Calculated properties

Compound  Symmetry  Case  Theory  Remark  Result  experiment
ZrTe2O8  C2/c  -  DFT-r2SCAN  -  calculated band gap 3.23 eV  -
InGaI4  Pnna  (112) surface  r2SCAN+rVV10  -  surface energy 0.16 J/m²  -
X1-LSO  -  -  DFT-r2SCAN  -  E<sub>form</sub> -3.60 eV atom⁻¹  -
Ba<sub>3</sub>LaCu<sub>4</sub>OSe<sub>4</sub>F<sub>3</sub>  P-1  -  DFT-r2SCAN  -  shear modulus μ 26 GPa; Young's modulus E 68 GPa  -
Al<sub>5</sub>Si<sub>4</sub>C<sub>4</sub>N<sub>5</sub>  P3m1  (11-20) face  HSE06, as a correction to r2SCAN+rVV10  -  ionisation energy calculated with HSE06 4.83 eV; electron affinity χ calculated with HSE06 3.47 eV  -
MgZn<sub>2</sub>In<sub>4</sub>Al<sub>3</sub>SnSbN<sub>12</sub>  P1  -  r2SCAN+rVV10  -  net magnetic moment μ 0.00 μ_B/atom  -
TaCo<sub>4</sub>Al<sub>3</sub>  I4/mmm  -  DFT-r2SCAN  -  v<sub>F</sub> (rms) 4.64 10⁵ m/s; ω<sub>p</sub>,a 3.84 eV; plasma frequency along the b axis 3.84 eV; ω<sub>p</sub>,c 2.09 eV  -
NaCaZnSiC<sub>6</sub>  P3m1  -  DFT-r2SCAN  -  crystallographic density D<sub>x</sub> 2.76 g/cm³; formation energy with respect to competing phases 0 meV per atom; cohesive energy E<sub>c</sub> 5.66 eV atom⁻¹; total DOS at the Fermi energy 0.18 per eV per atom  -
GdMgBO<sub>4</sub>  Pnma  -  DFT-HSE06  -  calculated band gap 6.34 eV  -
germanium dioxide (GeO<sub>2</sub>)  Fddd  -  DFT-HSE06  -  calculated band gap 5.16 eV  GeO2 (rutile, P42/mnm): band gap = 4.68 eV (10 K, optical absorption)
Ag<sub>2</sub>CuAl<sub>2</sub>V<sub>3</sub>O<sub>12</sub>  C2/c  -  DFT-HSE06  -  calculated E<sub>g</sub>^dir 2.06 eV; calculated band gap including spin-orbit coupling 2.03 eV  -
CeTe<sub>3</sub>O<sub>8</sub>  Ia-3  -  DFT-r2SCAN  -  crystallographic density D<sub>x</sub> 5.33 g/cm³; formation energy with respect to competing phases 27 meV per atom; cohesive energy E<sub>c</sub> 4.49 eV atom⁻¹  -
Na<sub>2</sub>Ti<sub>5</sub>O<sub>10</sub>  Cmcm  (001) face  PET-MAD  -  E<sub>ads</sub>(H<sub>2</sub>, molecular) (MLIP energies and geometries) -0.14 eV  -
Co<sub>2</sub>Rh<sub>2</sub>Ga<sub>3</sub>Al  Pn-3m  -  DFT-r2SCAN  -  mean atomic volume 12.7 Å3/atom  -
AuCd-type MoPt  -  (001) face, slab: large  DFT-r2SCAN  -  energy of fluorine adsorption with the regularized-restored SCAN (r²SCAN) functional -0.64 eV  -
calcium metagermanate perovskite  Pnma  (100) face  DFT-r2SCAN  -  surface energy 1.33 J/m²  -
CsTiCl3  C2/m  -  r2SCAN+U  -  shear modulus μ 7 GPa; Young's modulus E 18 GPa  -
Be<sub>8</sub>Hf<sub>9</sub>N<sub>18</sub>  Cm  -  DFT-r2SCAN  the magnetic order is undecided  net magnetic moment μ 0.00 μ_B/atom  -
nitronium hexafluoroantimonate ((NO<sub>2</sub>)SbF<sub>6</sub>)  Cmmm  silicon atom occupying a nitrogen lattice site (SiN)  the study of a defect (r2SCAN+rVV10, along one configuration coordinate)  -  Huang-Rhys factor of the defect 23.7; room-temperature spectral width of the acceptor emission 0.70 eV  -
Co3AlO6  R3  -  DFT-r2SCAN  -  E<sub>form</sub> -1.80 eV atom⁻¹  -
Sc<sub>2</sub>ZrO  Cmmm  -  DFT-r2SCAN  -  elongation of the Wulff shape 1.03; flatness of the Wulff construction 1.07; dominant facet family's share of the equilibrium crystal shape (ECS) area 29 %; mean surface energy of the equilibrium morphology 1.46 J/m²; ΔE<sub>f</sub> (5 nm particle) -1.371 eV atom⁻¹; sphericity of the equilibrium crystal shape 0.95  -
aluminum antimonide (AlSb)  Pm-3n  (111) face  r2SCAN+rVV10  -  surface energy 0.39 J/m²  -
ScGa<sub>3</sub>Al<sub>2</sub>  P-3m1  -  DFT-r2SCAN  -  E<sub>form</sub> -0.31 eV atom⁻¹  -
TaNb<sub>2</sub>SnC<sub>2</sub>  P6<sub>3</sub>/mmc  (10-10) face  DFT-r2SCAN  -  work function 3.61 eV  -
Ca3MgSnTe5  R-3m  -  r2SCAN+rVV10  -  mean atomic volume 30.8 Å3/atom  -
Li<sub>2</sub>Sc<sub>2</sub>W<sub>3</sub>TeO<sub>16</sub>  P2  -  DFT-r2SCAN  -  r2SCAN-calculated ε<sub>inf</sub> 4.40  -
BeSiAs2  Pmc21  -  HSE06 with spin-orbit coupling  -  calculated band gap 1.13 eV  -
NiRu<sub>2</sub>Al<sub>3</sub>  P-3m1  -  DFT-r2SCAN  -  net transport spin polarization along the majority-spin direction 0.00 %; smallest principal plasma frequency 4.71 eV; largest principal value of the plasma frequency tensor 5.37 eV; resistivity × mean free path (ρλ) 14.8 10⁻¹⁶ Ω m²; ρλ figure of merit along the optimum axis 13.7 10⁻¹⁶ Ω m²; worst-axis ρλ product 17.5 10⁻¹⁶ Ω m²  -
zinc phosphorus trisulfide (Zn<sub>2</sub>P<sub>2</sub>S<sub>6</sub>)  C2/m  (111) face  DFT-r2SCAN  perhaps lowered by a distortion  surface energy 0.15 J/m²  -
RuIrSb<sub>2</sub>Te<sub>2</sub>  P2<sub>1</sub>  -  DFT-r2SCAN  -  net magnetic moment μ 0.00 μ_B/atom  -
C15 HfW<sub>2</sub>  -  -  DFT-r2SCAN  -  mean atomic volume 18.2 Å3/atom  volume = 18.16 Å³/atom (diffraction)
DyICl<sub>2</sub>  C2/m  -  DFT-PBEsol  -  ΔE(f → empty bands) in the Hubbard-I limit 6.0 eV  -